crystal  symmetry  system  method  remark  atomic volume [Å³/atom]  lab value
Cd6LaSc  P4/mmm, tetragonal  -0.8% equibiaxial strain in (001)  GGA-PBEsol  -  22.1  -
Zn6SSe2Te3  Pm  -  GGA-PBEsol  -  24.5  -
In3Ga3P5As  P3m1, trigonal  uniaxial strain ∥ [1-100]: +1%  r²SCAN  -  23.5  -
Hf5Mn4Ru  P4/mmm, tetragonal  -  DFT-LDA  doubtful  15.0  -
Sc2Pt8P  P4/mmm, tetragonal  pressure: 1.5 GPa  MACE-MPA-0 (machine-learned potential)  -  15.8  -
CaAgBr4  I4/mcm, tetragonal  -  optB88-vdW  -  29.1  -
Ba3Pb5O8  I4mm  -  rSCAN  -  20.0  -
ordered Zr0.75Ti0.25S2  Cmmm, orthorhombic  -  GGA-PBEsol  -  21.8  -
V2Se3SH2  R3m, rhombohedral  -  rev-vdW-DF2  -  14.5  -
ordered Mg0.5Zn0.25Hg0.25Te  Aem2, orthorhombic  -  r²SCAN  -  32.8  -
TeO2 (tellurium(IV) oxide)  C2/c, monoclinic  -  r2SCAN+D3(BJ)  -  15.3  TeO2 (P41212): volume = 14.66 Å³/atom (diffraction)
Sr2CuFeO3Se  P4/nmm, tetragonal  -  GGA-PBEsol  -  15.0  -
SbS  P-3m1  -  PET-OMat-S+D3(BJ) (machine-learned potential)  -  25.0  -
Ni4Cu3  I4/mmm, tetragonal  +0.75% equibiaxial strain in (001)  r²SCAN  -  10.9  -
V4W  I4/m, tetragonal  -  r²SCAN  -  13.8  -
Mg2CuGaSe4  C2, monoclinic  -  PET-MAD-S 1.6 (machine-learned potential)  -  24.1  -
Rb2LaBiS4  P2/m  at 1 GPa  SevenNet-l3i5 (machine-learned potential)  -  29.5  -
GeBr2  P63mc  -  rev-vdW-DF2  -  29.4  GeBr2 (P21/c): volume = 30.49 Å³/atom (diffraction)
CaC4O4 (calcium squarate)  I4_1/amd, tetragonal  uniaxial strain ∥ [100]: +0.8%  CHGNet 0.3.0 (machine-learned potential)  -  13.9  -
AcAgSeO6  P312, trigonal  -  GGA-PBEsol  -  13.9  -
Ba2TiO4 (dibarium titanate)  I4/mmm, tetragonal  -  HSE  -  15.2  Ba2TiO4 (P21/c): volume = 17.65 Å³/atom (diffraction)
Ge8Cd2SeS5Te4  Cm  -  MACE-MPA-0 (machine-learned potential)  -  24.7  -
Ti2TaSiGe5  C2  -  HSE  -  15.4  -
PuAl3  R-3m  +3.6% uniaxial strain along [11-20]  GGA-PBEsol  not the ground state  19.0  -
ordered In0.875Al0.125As  Pmmm, orthorhombic  -  GGA-PBEsol  -  22.1  -
Ti4MoCo  Cmmm, orthorhombic  -  r²SCAN  -  15.2  -
CrGa  Pm-3m, cubic  uniaxial strain ∥ [111]: +0.8%  r²SCAN  -  14.8  unstrained CrGa (R-3m): volume = 13.78 Å³/atom (diffraction)
Hf3NbCN3  Amm2  -  GGA-PBEsol  -  11.4  -
WMo2Co  R-3m, rhombohedral  -  r²SCAN  -  14.9  -
RaMoF6  R-3m, rhombohedral  +1% equibiaxial strain in (11-20)  GGA-PBEsol  -  15.6  -
Bi4S3Te3  Cm  -3% biaxial strain in the (0001) plane  r2SCAN+D3(BJ)  -  29.3  -
Ba6Re2N6O  R-3  -  GGA-PBEsol  -  21.3  -